| Formula | Symmetry | Method | Remark | Result | experiment |
|---|---|---|---|---|---|
| SnZnO2 | P4mm | rev-vdW-DF2 | - | second-order elastic constant C11 92.06 GPa; second-order elastic constant C12 84.70 GPa; second-order elastic constant C13 7.76 GPa; second-order elastic constant C33 17.06 GPa; second-order elastic constant C44 -4.77 GPa | - |
| BVC2 | R3m | MACE-MPA-0 (machine-learned potential) | - | second-order elastic constant C11 281.3 GPa; second-order elastic constant C12 127.0 GPa; second-order elastic constant C13 103.0 GPa; second-order elastic constant C33 335.4 GPa; second-order elastic constant C44 -21.51 GPa | - |
| Ba3Y2S6 | I4/mmm | DFT (PBEsol) | doubtful: the cell is unstable against strain in DFT | second-order elastic constant C11 80.25 GPa; second-order elastic constant C12 44.80 GPa; second-order elastic constant C13 28.48 GPa; second-order elastic constant C33 78.18 GPa; second-order elastic constant C44 -6.56 GPa | - |
| austenitic Ni2MnGa | - | PET-OMat-S (machine-learned potential) | - | second-order elastic constant C11 148.3 GPa; second-order elastic constant C12 165.4 GPa; second-order elastic constant C44 114.3 GPa | C11 152 GPa (L2_1 austenite, single crystal, 300 K, near-stoichiometric, ultrasound), C12 143 GPa (L2_1 austenite, single crystal, 300 K, near-stoichiometric, ultrasound), C44 103 GPa (ultrasonic velocities at room temperature) |
| Na3TaS4 | I-43m | PET-OMat-S (machine-learned potential) | - | second-order elastic constant C11 42.77 GPa; second-order elastic constant C12 12.49 GPa; second-order elastic constant C44 -6.79 GPa | - |
| RbNaHI | P4mm | SevenNet-l3i5+D3(BJ) (machine-learned potential) | - | second-order elastic constant C11 30.30 GPa; second-order elastic constant C12 9.79 GPa; second-order elastic constant C13 2.91 GPa; second-order elastic constant C33 23.26 GPa; second-order elastic constant C44 -0.02 GPa | - |
| Ba2CuS3 | P-6 | SevenNet-l3i5 (machine-learned potential) | - | second-order elastic constant C11 33.37 GPa; second-order elastic constant C12 33.35 GPa; second-order elastic constant C13 14.03 GPa; second-order elastic constant C33 37.53 GPa; second-order elastic constant C44 2.51 GPa | - |
| fluorite-type CuAl2 | Fm-3m | EAM (force field) | - | second-order elastic constant C11 121.6 GPa; second-order elastic constant C12 83.69 GPa; second-order elastic constant C44 -6.83 GPa | - |